Task: estimate the GGA-PBEsol result for famatinite (Cu₃SbS₄) (-0.8% uniaxial strain along [110]).
Answer: volume 19 Å3/atom
Experimentally, unstrained Cu3SbS4 (I-42m) has a volume of 19.55 Å³/atom (diffraction).

Q: What does LDA give for AgPt₅P (P4/mmm)?
A: The volume is 15 Å3/atom.

Task: estimate the r2SCAN+rVV10 result for AlCu₂Ti₃ (P4/mmm).
Answer: volume 15 Å3/atom

Q: What does WC give for ScB12 (Fm-3m)?
A: The volume is 8 Å3/atom.
In the lab, it shows a volume of 7.80 Å³/atom (diffraction).

Q: What does r²SCAN give for AuLiSe (Cmcm)?
A: The volume is 25 Å3/atom.

Task: estimate the GGA-PBEsol result for CuAgSrBaO₄ (Pmmm).
Answer: volume 15 Å3/atom

Q: What does PET-MAD-S 1.6 (machine-learned potential) give for SnAu₂K₂Te₄ (C222)?
A: The volume is 33 Å3/atom.

Task: estimate the PET-OMAD-S (machine-learned potential) result for Sc₅Sb₄Se (I4/m).
Answer: volume 23 Å3/atom

Q: What does HSE12s give for Ti₃Si₂O (C2/m)?
A: The volume is 14 Å3/atom.

Q: What does r²SCAN give for AlPtSr₂ (R3m)?
A: The volume is 34 Å3/atom.

Task: estimate the SevenNet-0 (machine-learned potential) result for In₃MgBa (I-4m2) (+1.5% uniaxial strain along [100]).
Answer: volume 31 Å3/atom

Task: estimate the PET-OMAD-S (machine-learned potential) result for SnCd₂Se₃S (Cc).
Answer: volume 27 Å3/atom

Task: estimate the r2SCAN+D3(BJ) result for C₄H₃BrN₂ (P2₁/c).
Answer: volume 12 Å3/atom
As measured, it has a volume of 12.61 Å³/atom (193 K, diffraction).

Q: What does r²SCAN give for NiPtFe₂N (P4/mmm) (at 15 GPa)?
A: The volume is 11 Å3/atom.

Task: estimate the GGA-PBEsol result for Pt₄Hf₂Mg₂SbAs₃ (C2).
Answer: volume 19 Å3/atom

Task: estimate the SevenNet-l3i5 (machine-learned potential) result for IrAg₂BaF₈ (P2/m).
Answer: volume 17 Å3/atom